Formula & Space group & experiment & Functional & Result \\
\hline
GeAsSe & Pnna, #52 & density 5.03 g/cm³ (X-ray density, X-ray diffraction) & r²SCAN+rVV10 & ρ 4.88 g/cc; energy above the convex hull of competing phases -23 meV per atom; atomization energy per atom 3.48 eV atom⁻¹ \\
RbSbSe$_{2}$ & P$\bar{1}$, #2 & - & r²SCAN+rVV10 & atomic volume 32.5 Å³ per atom \\
Nb$_{2}$Hf$_{3}$N$_{4}$ & R$\bar{3}$m, #166 & - & r²SCAN & rigidity modulus 86.4 GPa; modulus of elasticity in tension 234 GPa \\
NiB & Pbca & NiB (orthorhombic, Cmcm): density 7.17 g/cm³ (theoretical density from lattice) & r²SCAN & ρ 7.17 g/cc; energy above the convex hull of competing phases 188 meV per atom; atomization energy per atom 5.48 eV atom⁻¹; density of states at the Fermi level 0.41 per eV per atom \\
RhBaP & P2$_{1}$3, #198 & - & r²SCAN+rVV10 & ρ 6.64 g/cc; energy above the convex hull of competing phases -136 meV per atom; atomization energy per atom 5.00 eV atom⁻¹; density of states at the Fermi level 0.27 per eV per atom \\
Co$_{2}$SnO$_{6}$H & Cm, #8 & - & PBE & maximum magnetic moment on an individual atom 0.37 μB; magnetization 0.11 T; absolute spin polarisation at the Fermi level 100 %; E(lowest non-FM order) − E(FM) 1 meV per magnetic atom \\
BeBO$_{2}$F & P2$_{1}$, #4 & - & r²SCAN & atomic volume 8.6 Å³ per atom \\
KCrO2 & Fd-3m & - & r²SCAN & ρ 4.31 g/cc; energy above the convex hull of competing phases 168 meV per atom; atomization energy per atom 4.49 eV atom⁻¹ \\
PbPdSc$_{2}$ & Fm$\bar{3}$m, #225 & - & PBE & ρ 7.90 g/cc; energy above the convex hull of competing phases 80 meV per atom; atomization energy per atom 4.30 eV atom⁻¹; density of states at the Fermi level 0.89 per eV per atom \\
BiBO$_{3}$ (bismuth orthoborate) & C2, #5 & BiBO3 (P21/c): volume 13.07 Å³/atom (diffraction) & r²SCAN+rVV10 & atomic volume 12.8 Å³ per atom \\
CsLiB$_{2}$F$_{8}$ & R$\bar{3}$, #148 & - & HSE06 & calculated band gap 10.08 eV \\
InPt$_{2}$Y & Fm$\bar{3}$m, #225 & - & r²SCAN & bulk modulus B 133 GPa \\